Simulation summary

compound & space group & case & expt. & functional & bulk modulus [GPa] \\
\hline
TlCuTe$_{2}$ & I$\bar{4}$2d & - & - & r2SCAN+rVV10 & 47 \\
SrRu$_{3}$Rh$_{3}$As$_{4}$ & P$\bar{6}$m2 & - & - & GGA-PBE & 178 \\
KCd4P3 & R-3m & - & - & r²SCAN & 44 \\
EuNb2B6 & P6/mmm & - & - & r²SCAN & 223 \\
K$_{5}$Au$_{4}$Se$_{8}$Cl & P4/m & - & - & r²SCAN & 22 \\
CsRhO2 & C2/m & - & - & r²SCAN & 36 \\
GdPt$_{2}$Si$_{2}$ & P4/nmm & - & - & r²SCAN & 165 \\
corundum-type V$_{2}$O$_{3}$ & R$\bar{3}$c & - & bulk modulus 175 GPa (karelianite, isothermal, high-pressure XRD) & GGA-PBE & 210 \\
Ce3Ta2N6 & I4/mmm & - & - & r²SCAN & 168 \\
ZrGa2 & Cmmm & - & - & GGA-PBE & 101 \\
KLaTa$_{2}$O$_{7}$ & Amm2 & - & - & r²SCAN & 82 \\
TlY2O3Cl3 & P-3m1 & - & - & r2SCAN+rVV10 & 42 \\
RuIr2Zn & P-6m2 & - & - & GGA-PBE & 258 \\
Ti$_{6}$RhIr & P2/m & without spin polarization & - & GGA-PBE & 154 \\
BaB2Se6 & Cmce & - & - & r²SCAN & 25 \\
GdNi$_{4}$B & P6/mmm & - & - & r²SCAN & 171 \\
GdPtGa & P$\bar{6}$2m & - & - & r²SCAN & 115 \\
EuIr$_{2}$BeSi & I4mm & - & - & GGA-PBE & 98 \\
layered perovskite Na$_{2}$La$_{2}$Ti$_{3}$O$_{10}$ & - & - & - & r²SCAN & 135 \\
WB & P2$_{1}$3 & - & WB (I41/amd): bulk modulus 381 GPa (powder, radial X-ray diffraction in a diamond anvil cell to 36 GPa) & GGA-PBE & 287 \\
ScHfIr$_{8}$ & Amm2 & - & - & r²SCAN & 295 \\
TaOsIrBe & F$\bar{4}$3m & - & - & r²SCAN & 287 \\
Mo$_{5}$Sb$_{4}$ & I4/m & - & - & r²SCAN & 120 \\
BaZnIn & P6$_{3}$/mmc & - & - & r²SCAN & 32 \\